C4HBr2NO2 (P21/c): theory against experiment

Volume: calculated: r2SCAN+rVV10 14.99 Å³/atom | lab: 15.94 Å³/atom (298 K, diffraction)